Calculated properties

RuICl$_2$ (#63); r²SCAN+rVV10; formation energy from the elements -0.58 eV/atom
triiron aluminide (#10); r2SCAN meta-GGA; formation energy from the elements -0.14 eV/atom [experimental value: Fe3Al (Fm-3m): formation enthalpy -78 kJ/mol (assessed experimental data)]
LaGa$_3$Ge (#63); r2SCAN meta-GGA; formation energy from the elements -0.45 eV/atom
RbLuHgTe$_3$ (#63); r²SCAN+rVV10; formation energy from the elements -1.09 eV/atom
CoGaCr$_4$S$_8$ (#216); r2SCAN meta-GGA; formation energy from the elements -0.97 eV/atom
Pa$_5$NpN$_6$ (#12); r2SCAN meta-GGA; formation energy from the elements -1.76 eV/atom
Hf3Pd2PtGa3 (P-6); r2SCAN meta-GGA; formation energy from the elements -0.86 eV/atom
BeInCl$_3$ (#12); r²SCAN+rVV10; formation energy from the elements -1.44 eV/atom
ErCuGe (#186); r2SCAN meta-GGA; formation energy from the elements -0.77 eV/atom
OsOCl4 (I4/m); r²SCAN+rVV10; formation energy from the elements -0.73 eV/atom
KH$_3$P$_2$O$_6$ (#14); r2SCAN meta-GGA; formation energy from the elements -1.80 eV/atom
MgAs$_2$Se$_4$ (#166); r²SCAN+rVV10; formation energy from the elements -0.47 eV/atom
VMnRuRh (#216); r2SCAN meta-GGA; formation energy from the elements -0.37 eV/atom
BiGaTe$_3$ (#11); r²SCAN+rVV10; formation energy from the elements -0.21 eV/atom
Ba$_2$LaSbO$_6$ (#12); r2SCAN meta-GGA; formation energy from the elements -2.86 eV/atom
LiHfSnS$_4$ (#74); r2SCAN meta-GGA; formation energy from the elements -1.27 eV/atom
C16H18Cl2O2Sn (P-1); r²SCAN+rVV10; formation energy from the elements -0.20 eV/atom
Ni5Al3Ge2 (Cmcm); r2SCAN meta-GGA; formation energy from the elements -0.47 eV/atom
Rb$_3$ScSi$_2$O$_7$ (#194); r2SCAN meta-GGA; formation energy from the elements -2.87 eV/atom
RbCdP (#194); r²SCAN+rVV10; formation energy from the elements -0.45 eV/atom
Hf2VPt (P4/mmm); r2SCAN meta-GGA; formation energy from the elements -0.60 eV/atom
BaLa$_2$Pd$_9$ (#166); r2SCAN meta-GGA; formation energy from the elements -0.69 eV/atom
Li3Zn2PtO6 (C2/m); r2SCAN meta-GGA; formation energy from the elements -1.53 eV/atom
CaCo$_2$SiB (#107); r2SCAN meta-GGA; formation energy from the elements -0.36 eV/atom
MoNi$_5$Rh$_6$ (#65); r2SCAN meta-GGA; formation energy from the elements -0.04 eV/atom
U$_2$In$_3$Sn$_3$ (#47); r2SCAN meta-GGA; formation energy from the elements -0.30 eV/atom
PaVI$_6$ (#162); r²SCAN+U+rVV10; formation energy from the elements -0.99 eV/atom
KTlSnF6 (P-31c); r2SCAN meta-GGA; formation energy from the elements -2.70 eV/atom
ScPSe$_2$S$_2$ (#2); r²SCAN+rVV10; formation energy from the elements -0.98 eV/atom
Sr$_2$ScInS$_5$ (#36); r2SCAN meta-GGA; formation energy from the elements -1.93 eV/atom
ThV$_2$O$_6$(SeO$_3$) (#57); r2SCAN meta-GGA; formation energy from the elements -2.53 eV/atom
NaCaHgBi (F-43m); r²SCAN+rVV10; formation energy from the elements -0.67 eV/atom